{"formula": "tetragonal iron telluride", "case": "2D sheet, number of layers: 2", "expt.": "FeTe (P4/nmm): work function 4.43 eV (film, 10 layers, (001) face, UPS)", "xc": "PBE+D3(BJ)", "work function [eV]": 4.31}
{"formula": "TiHfCN", "sg": "R3m", "case": "(11-20) surface, 6.3 Å film", "xc": "DFT (PBE)", "work function [eV]": 3.05}
{"formula": "1T-cobalt ditelluride", "case": "2D sheet, number of layers: 3", "xc": "rev-vdW-DF2", "work function [eV]": 5.09}
{"formula": "Se4SnZr", "sg": "P2/m, #10", "case": "2D sheet, number of layers: 2", "xc": "DFT (LDA)", "work function [eV]": 6.07}
{"formula": "B20 iron monosilicide(001) surface", "case": "6.7-Å-thick slab", "xc": "SCAN", "remark": "doubtful", "work function [eV]": 4.65}
{"formula": "La2NiS4(100) surface", "sg": "I4/mmm, #139", "case": "4.7-Å-thick slab", "xc": "DFT (PBE)", "work function [eV]": 5.21}
{"formula": "Al2Ga2InSb5(11-20) surface", "sg": "R3m, #160", "case": "6.6-Å-thick slab", "xc": "DFT (PBEsol)", "remark": "doubtful", "work function [eV]": 4.73}
{"formula": "Ti2CO", "sg": "R-3m", "case": "(11-20) surface, 6.0 Å film", "xc": "DFT (PBEsol)", "work function [eV]": 3.49}
{"formula": "Pt2GeSi", "case": "(100) film, about 8 Å thick ({110} on the underlying tetragonal axes)", "xc": "PW91", "work function [eV]": 4.97}
{"formula": "Ta2VC3", "sg": "Immm", "case": "(001) surface, 9.1 Å film", "xc": "DFT (PBE)", "work function [eV]": 3.88}
{"formula": "GeHf2Si3(100) surface", "sg": "C2, #5", "case": "8.8-Å-thick slab", "xc": "DFT (PBEsol)", "work function [eV]": 4.10}
{"formula": "marcasite iron ditelluride(010) surface", "sg": "Pnnm, #58", "case": "15.4-Å-thick slab", "xc": "DFT (PBEsol)", "work function [eV]": 4.79}
{"formula": "CoFe2Pd(110) surface", "sg": "P4/mmm, #123", "case": "7.8-Å-thick slab", "xc": "DFT (PBE)", "work function [eV]": 4.62}
{"formula": "B2CoNi(100) surface", "sg": "Pmn21, #31", "case": "5.9-Å-thick slab", "xc": "DFT (PBEsol)", "work function [eV]": 5.33}
{"formula": "CrB-type calcium monosilicide(100) surface", "sg": "Cmcm, #63", "case": "4.5-Å-thick slab", "xc": "DFT (LDA)", "work function [eV]": 2.91}
{"formula": "Ge2Si2TaTi(100) surface", "sg": "C2, #5", "case": "6.4-Å-thick slab", "xc": "DFT (PBE)", "work function [eV]": 4.40}